DFT results

monoclinic Al1 N3 Sc1 Y1 [P2/c]
functional: DFT (PBEsol)
volume: 11.3 Å³/atom

cubic BaZrO3 [Pm-3m], -1.2% uniaxial strain along [111]
functional: DFT-LDA
theoretical smallest direct gap: 3.241 eV
observed: unstrained BaZrO3 (cubic perovskite, Pm-3m): smallest direct gap 4.86 eV (UV-visible transmittance)

orthorhombic Gd1 Ge2 Pt1 [Immm]
functional: PBE+U
lattice constant a: 4.399 Å
lattice constant b: 8.808 Å
lattice constant c: 16.52 Å

TaNb3As2P2 [Cm]
functional: PET-OMat-S (machine-learned potential)
energy of formation: -0.79 eV/atom

hexagonal Re1 Te4 W1 [P6̄m2], at 4.5 GPa
functional: rev-vdW-DF2
volume: 23.3 Å³/atom

Pb2RuTaO6 [P4/mmm], -1% uniaxial strain along [001]
functional: DFT-LDA
theoretical band gap: 0.00 eV

monoclinic Mo3 W1 [P2/m], [001] axis strained uniaxially by +1.2%
functional: r2SCAN meta-GGA
remark: doubtful
energy relative to the unstrained cell: 2.565 meV/atom

rhombohedral N2 Sn1 Zn1 [R3m], (0001) biaxial strain, ε = +1%
functional: DFT-LDA
energy relative to the unstrained cell: 2.605 meV/atom
mean in-plane stress, positive in tension: 3.235 GPa

monoclinic As2 Ga3 P1 [Cm]
functional: GFN1-xTB (tight binding)
energy relative to the Imm2 order: 0.867 meV/atom

monoclinic Pt1 S4 Ti1 [P2/m]
functional: DFT-LDA
remark: doubtful: it includes the strain energy of another functional's geometry
energy of formation: -0.90 eV/atom

AlB3As4 [Imm2]
functional: GFN1-xTB (tight binding)
remark: doubtful: it relaxed to a cell whose proportions differ from the given one's by over 8%
volume: 16.7 Å³/atom

hexagonal Al1 Ga1 In2 O6 [P6̄m2]
functional: DFT (PBE)
remark: doubtful
hole mass (harmonic mean over directions): 1.931 m_e

trigonal Mo1 Te4 W1 [P3̄m1]
functional: rev-vdW-DF2
mean electron mass: 0.49 m_e

orthorhombic N4 Ta3 W1 [Imm2], (010) biaxial strain, ε = +2%
functional: LAK
density of states within about 0.2 eV of the Fermi level: 0.255 states/eV per atom

orthorhombic Co1 Nb1 O4 [Cmmm]
functional: DFT (PBEsol)
volume: 10.0 Å³/atom
observed: Co1 Nb1 O4 (C2/m): volume 11.76 Å³/atom (diffraction)

beta-Si₃N₄, under biaxial strain of -2.4% in the (0001) plane, other dimensions fixed
functional: GFN1-xTB (tight binding)
energy relative to the unstrained cell: 20.40 meV/atom
mean in-plane stress, positive in tension: -12.61 GPa

Ru3NiCuAl3 [Amm2]
functional: r2SCAN meta-GGA
remark: doubtful: it includes the strain energy of another functional's geometry
energy of formation: -0.44 eV/atom

MgZn5Se6 [Pmm2]
functional: DFT (PBE)
remark: doubtful: the cell isn't fully relaxed
mean electron mass: 0.10 m_e

hexagonal Hf1 N2 Ta1 [P6̄m2]
functional: PET-OMAD-S (machine-learned potential)
energy of formation: -1.61 eV/atom

orthorhombic O9 Te1 W2 [Imma], 44% unlike-species pairs, Imma ordering
functional: DFT (PBE)
density: 5.840 g/cm³
mean distance to the nearest neighbour: 1.906 Å
lattice constant a: 7.392 Å
lattice constant b: 7.653 Å
lattice constant c: 12.85 Å

orthorhombic PtSi, [100] axis strained uniaxially by +3%
functional: DFT (PBE)
density of states within about 0.2 eV of the Fermi level: 0.268 states/eV per atom
energy relative to the unstrained cell: 7.141 meV/atom
uniaxial stress, positive in tension: 4.750 GPa

IrCo2Ni [P4/mmm], at 16 GPa
functional: MACE-MPA-0 (machine-learned potential)
lowest optical phonon at the zone centre (negative if imaginary): 126.6 cm⁻¹

tetragonal In2 Zn1 [I4/mcm]
functional: DFT (PBE)
density of states within about 0.2 eV of the Fermi level: 0.393 states/eV per atom

trigonal Hg2 S3 Sn1 [P3̄m1]
functional: DFT (PBEsol)
remark: without LO-TO splitting
top optical phonon: 207 cm-1

HgMg3S2Te2 [P3m1]
functional: PET-OMat-S (machine-learned potential)
energy of formation: -0.80 eV/atom

monoclinic As2 In3 Sb1 [Cm], 44% unlike-species pairs, Cm ordering
functional: DFT (PBEsol)
density: 5.620 g/cm³
mean distance to the nearest neighbour: 2.666 Å
lattice constant a: 22.90 Å
lattice constant b: 4.411 Å
lattice constant c: 7.642 Å
β of the conventional cell: 109.4 °

Mg3As2 [Pn-3m]
functional: r2SCAN meta-GGA
lattice constant a: 6.156 Å
density: 3.171 g/cm³
mean distance to the nearest neighbour: 2.666 Å
observed: a = 6.1 Å (diffraction); Mg3As2 (phase not stated): density 3.148 g/cm³ (298 K)

monoclinic Mo3 O12 W1 [Pm], [100] axis strained uniaxially by -2.4%
functional: DFT (PBEsol)
hole mass (harmonic mean over directions): 1.671 m_e

MnMoN2 [P63/mmc]
functional: DFT (PBEsol)
net moment: 0.55 μB/atom

orthorhombic Mo1 Ti1 [Cmmm], +1.2% shear, axes [100] and [010]
functional: AM05
remark: without LO-TO splitting
top optical phonon: 241 cm-1

trigonal Cd1 S1 Se1 Zn1 [P3m1]
functional: PET-MAD-S 1.6+D3(BJ) (machine-learned potential)
volume: 23.5 Å³/atom

rhombohedral Bi2 Ga1 O6 Sc1 [R3], [0001] axis strained uniaxially by -1.5%
functional: MACE-MPA-0 (machine-learned potential)
energy relative to the unstrained cell: 1.206 meV/atom
uniaxial stress, positive in tension: -1.874 GPa